Calculated properties

With PBEsol, we obtain for YNbO4 (P2/c) (at 7.5 GPa) (remark: without LO-TO splitting) a maximum zone-center phonon frequency (no LO-TO splitting) of 812 cm^-1. When YNbO4 (M fergusonite (monoclinic), C2/c) at ambient pressure is measured, the highest zone-centre phonon is 832 cm⁻¹ (Raman-active modes only, Raman spectroscopy).
With PBEsol, we obtain for Ru (R-3m) (remark: without LO-TO splitting) a maximum zone-center phonon frequency (no LO-TO splitting) of 271 cm^-1.
With r2SCAN, we obtain for NaLaSn2O6 (R3) (on the lattice of NaLaTi2O6) (remark: without LO-TO splitting) a maximum zone-center phonon frequency (no LO-TO splitting) of 881 cm^-1.
Calculations on CuAl2-type CuIn2 (+4.5% shear strain between [001] and [100]) with HSE06 (remark: without LO-TO splitting) yield a maximum zone-center phonon frequency (no LO-TO splitting) of 168 cm^-1.
With r2SCAN, we obtain for AgAuBa2Sb2 (Pc) (remark: without LO-TO splitting) a maximum zone-center phonon frequency (no LO-TO splitting) of 158 cm^-1.
Calculations on HSe2Ta (R3m) with LDA (remark: without LO-TO splitting) yield a maximum zone-center phonon frequency (no LO-TO splitting) of 1351 cm^-1.
With BEEF-vdW, we obtain for open-framework Si (Si24) (+1.6% uniaxial strain along [010]) (remark: without LO-TO splitting) a maximum zone-center phonon frequency (no LO-TO splitting) of 512 cm^-1. Measurements on unstrained Si (diamond cubic, Fd-3m) find a highest zone-centre phonon of 520 cm⁻¹ (single crystal, micro-Raman).
Calculations on BaCdGaGe2 (I-4m2) with PET-MAD-S 1.6 (machine-learned potential) (remark: doubtful: it relaxed to a cell whose proportions differ from the given one's by over 8%; without LO-TO splitting) yield a maximum zone-center phonon frequency (no LO-TO splitting) of 165 cm^-1.
Calculations on CoIrMoW (Pmmm) with r2SCAN (remark: without LO-TO splitting) yield a maximum zone-center phonon frequency (no LO-TO splitting) of 227 cm^-1.
With rVV10, we obtain for I6Na2Pt (R-3) (+3% uniaxial strain along [11-20], other dimensions held) (remark: without LO-TO splitting) a maximum zone-center phonon frequency (no LO-TO splitting) of 162 cm^-1.
With PET-OMat-S (machine-learned potential), we obtain for RuSi2Zr2 (Immm) (+1% uniaxial strain along [001], other dimensions held) (remark: without LO-TO splitting) a maximum zone-center phonon frequency (no LO-TO splitting) of 419 cm^-1.
With HSE06, we obtain for AuLiCuPSe4 (I-4) (remark: without LO-TO splitting) a maximum zone-center phonon frequency (no LO-TO splitting) of 414 cm^-1.
With LDA, we obtain for CoSiTi (P4/nmm) (at 5 GPa) (remark: without LO-TO splitting) a maximum zone-center phonon frequency (no LO-TO splitting) of 453 cm^-1.
Calculations on ramsdellite O2Ti (Pnma) (at 10 GPa) with PET-OMAD-S (machine-learned potential) (remark: without LO-TO splitting) yield a maximum zone-center phonon frequency (no LO-TO splitting) of 915 cm^-1. Measurements on O2Ti (rutile, P42/mnm) at ambient pressure find a highest zone-centre phonon of 826 cm⁻¹ (Raman-active B2g mode).
With PET-OMAD-S (machine-learned potential), we obtain for Hf3SnO8 (P-43m) (remark: without LO-TO splitting) a maximum zone-center phonon frequency (no LO-TO splitting) of 709 cm^-1.
With PET-OMAD-S (machine-learned potential), we obtain for Al2NP (Cm) (remark: without LO-TO splitting) a maximum zone-center phonon frequency (no LO-TO splitting) of 634 cm^-1.
Calculations on AuBr3ClKRb (Pm) with PBEsol (remark: without LO-TO splitting) yield a maximum zone-center phonon frequency (no LO-TO splitting) of 239 cm^-1.
Calculations on CGeSi6 (P3m1) (on the lattice of SnSi6C) with PBEsol (remark: without LO-TO splitting) yield a maximum zone-center phonon frequency (no LO-TO splitting) of 596 cm^-1.
Calculations on BaSrCa2Sb2O (I4mm) (-3.6% biaxial strain in the (001) plane) with PBEsol (remark: without LO-TO splitting) yield a maximum zone-center phonon frequency (no LO-TO splitting) of 331 cm^-1.
Calculations on Ag2GaLuSe2Te2 (C2) with HSE06 (remark: without LO-TO splitting) yield a maximum zone-center phonon frequency (no LO-TO splitting) of 219 cm^-1.
Calculations on MgO2 (Immm) with PBEsol (remark: without LO-TO splitting) yield a maximum zone-center phonon frequency (no LO-TO splitting) of 945 cm^-1.
With SG4, we obtain for rock-salt PbTe (Fm-3m) (+1.2% uniaxial strain along [111]) (remark: without LO-TO splitting) a maximum zone-center phonon frequency (no LO-TO splitting) of 53 cm^-1. In experiments on unstrained PbTe (Fm-3m), the highest zone-centre phonon is 31.69 cm⁻¹ (300 K, zone-centre TO phonon).
Calculations on Cd3SnSe4 (I-42m) (-2% uniaxial strain along [100]) with r2SCAN (remark: without LO-TO splitting) yield a maximum zone-center phonon frequency (no LO-TO splitting) of 174 cm^-1.
With PBEsol, we obtain for AgCsMgS2 (Cmme) (+3% biaxial strain in the (010) plane) (remark: without LO-TO splitting) a maximum zone-center phonon frequency (no LO-TO splitting) of 366 cm^-1.
Calculations on chalcopyrite As2GeZn (I-42d) (+3.6% biaxial strain in the (001) plane, other dimensions held) with PBEsol (remark: without LO-TO splitting) yield a maximum zone-center phonon frequency (no LO-TO splitting) of 245 cm^-1. Measurements on unstrained As2GeZn (I-42d) find a highest zone-centre phonon of 276 cm⁻¹ (room-temperature micro-Raman).
With HSE06, we obtain for C49 HfSi2 (remark: without LO-TO splitting) a maximum zone-center phonon frequency (no LO-TO splitting) of 451 cm^-1.
Calculations on FrFeF6 (R-3m) with HSE06 (remark: without LO-TO splitting) yield a maximum zone-center phonon frequency (no LO-TO splitting) of 686 cm^-1.
Calculations on CdZn4SeTe4 (R3m) (-2.4% biaxial strain in the (10-10) plane) with PBEsol (remark: without LO-TO splitting) yield a maximum zone-center phonon frequency (no LO-TO splitting) of 228 cm^-1.
With r2SCAN, we obtain for MoPtRuW (Pmmm) (remark: without LO-TO splitting) a maximum zone-center phonon frequency (no LO-TO splitting) of 209 cm^-1.
Calculations on 21R-CSi (+3.6% uniaxial strain along [1-100]) with r2SCAN (remark: without LO-TO splitting) yield a maximum zone-center phonon frequency (no LO-TO splitting) of 948 cm^-1. Experimentally, unstrained CSi (3-layer polytype, F-43m) has a highest zone-centre phonon of 795 cm⁻¹ (Raman).
Calculations on In2AlGaAs2Sb2 (Pm) with PBEsol (remark: without LO-TO splitting) yield a maximum zone-center phonon frequency (no LO-TO splitting) of 326 cm^-1.
With r²SCAN+D3(BJ), we obtain for AsBi3Se6 (R3m) (+2% biaxial strain in the (0001) plane) (remark: without LO-TO splitting) a maximum zone-center phonon frequency (no LO-TO splitting) of 197 cm^-1.